Simulation summary

La2SrBaN2O2 (space group R3m) (R3m-type order, 10% pairs of dissimilar atoms) was studied in DFT (PBEsol), where its mean atomic volume equals 19.0 Å3/atom.
Ba3TaS6 (space group C2/m) was studied in MACE-MPA-0 (machine-learned potential), where its mean atomic volume equals 30.5 Å3/atom.
Within r2SCAN meta-GGA, PbPtSr (space group P2_13) ((001) biaxial strain, ε = -1.5%) is found to have a mean atomic volume of 29.7 Å3/atom.
Within rev-vdW-DF2, CoI3 (space group C2/m) (+1.6% [010] uniaxial strain) is found to have a mean atomic volume of 30.7 Å3/atom.
Within LAK, aluminium tetraoxycarbide (space group Cmc2_1) ((001) biaxial strain, ε = -1%) is found to have a mean atomic volume of 12.3 Å3/atom. Measurements on unstrained Al4CO4 (Cmc21) find a volume of 12.46 Å³/atom (diffraction).
HgCaAs (space group C2/m) was studied in HISS, where its mean atomic volume equals 25.7 Å3/atom.
Within DFT (PBEsol), InGa5N6 (space group Pmm2) is found to have a mean atomic volume of 12.0 Å3/atom.
Within DFT (PBEsol), Li2MgPbS4 (space group I-4) is found to have a mean atomic volume of 22.7 Å3/atom.
Within r2SCAN meta-GGA, B8P6SbAs (space group Amm2) (-3.6% [001] uniaxial strain) is found to have a mean atomic volume of 12.3 Å3/atom.
SnCd3Se4 (space group I-42m) was studied in r2SCAN meta-GGA, where its mean atomic volume equals 31.1 Å3/atom.
Within r2SCAN meta-GGA, PbSn3Ag2 (space group Pn-3m) is found to have a mean atomic volume of 26.2 Å3/atom.
BiSn2SbTe5 (space group P1) (P1-type order, 67% pairs of dissimilar atoms) was studied in PET-OMat-S (machine-learned potential), where its mean atomic volume equals 35.6 Å3/atom.